Calculations on Pt2S3Se (space group P3m1, No. 156) (at a pressure of 1 GPa) with PBE+D3(BJ) yield a computed Eg (direct) of 0.790 eV.
Calculations on a sheet of WMoO6 (+0.5% uniaxial strain along a shortest lattice vector) with hybrid DFT (HSE06) yield a computed Eg (direct) of 3.485 eV.
In the lab, WSSe (alloy, P63/mmc) shows an optical gap of 1.77 eV (1 layer, micro-photoluminescence peak). Calculations on 2H-WSSe with GW (G₀W₀@PBE) yield a computed Eg (direct) of 2.184 eV.
With DFT (PBEsol), we obtain for RbPbCl3 (rubidium lead trichloride) (space group Pm-3m, No. 221) (at a pressure of 2 GPa) a computed Eg (direct) of 1.501 eV.
Calculations on Mg3ZnO4 (space group P4/mmm) (-1.5% uniaxial strain along [001]) with DFT (r2SCAN) yield a computed Eg (direct) of 4.703 eV.
With HSE06@PBE, we obtain for Au2O3 (space group Fdd2) (+2.4% uniaxial strain along [001]) a computed Eg (direct) of 2.780 eV.
Calculations on K2CdF2Br2 (space group P4/mmm, No. 123) (lattice fixed to that of K2CdF2I2) with r2SCAN+rVV10 yield a computed Eg (direct) of 4.095 eV.
Calculations on Y2GeSiO7 (space group Pm, No. 6) ((001) plane strained biaxially by +2%, remaining dimensions unchanged) with HSE06@PBE yield a computed Eg (direct) of 5.874 eV.